With optB86b-vdW, we obtain for SiSn (space group P63/mmc, hexagonal) a mean atomic volume of 23 Å3/atom. Calculations on Ca3WO6 (space group R-3, rhombohedral) (-1% biaxial strain in the (0001) plane) with GGA-PBEsol yield a mean atomic volume of 14 Å3/atom. As measured, unstrained Ca3WO6 (P21/c) has a volume of 12.91 Å³/atom (diffraction). With GGA-PBEsol, we obtain for W3MoO12 (space group Pmm2, orthorhombic) (-3% uniaxial strain along [010]) a mean atomic volume of 14 Å3/atom. With rigid-ion Morse (force field), we obtain for GeSi3O8 (space group Cmmm) (-0.8% biaxial strain in the (001) plane) a mean atomic volume of 9 Å3/atom. Calculations on Ga2InAlAs4 (space group P3m1, trigonal) with LDA yield a mean atomic volume of 24 Å3/atom. With MACE-MPA-0 (machine-learned potential), we obtain for Sr2LaNbO6 (space group I4/m, tetragonal) a mean atomic volume of 16 Å3/atom. Calculations on Hf2GeSiO8 (space group I-4m2, tetragonal) with PET-OMAD-S (machine-learned potential) yield a mean atomic volume of 11 Å3/atom. With GGA-PBEsol, we obtain for bcc Fe (space group Im-3m) (+4.5% biaxial strain in the (111) plane) a mean atomic volume of 12 Å3/atom. In experiments on unstrained Fe (Im-3m), the volume is 11.78 Å³/atom (298 K, diffraction). Calculations on GeSi3C6 (space group R3m, rhombohedral) with GFN1-xTB (tight binding) yield a mean atomic volume of 11 Å3/atom. With GGA-PBEsol, we obtain for half-Heusler ScPdSb (space group F-43m, cubic) a mean atomic volume of 21 Å3/atom. With GGA-PBEsol, we obtain for Ba2TaZrO6 (space group P4/mmm, tetragonal) a mean atomic volume of 14 Å3/atom. Calculations on L12 Ni3Fe (space group Pm-3m) with GGA-PBE yield a mean atomic volume of 11 Å3/atom. Measurements on Ni3Fe (Pm-3m) find a volume of 11.14 Å³/atom (diffraction).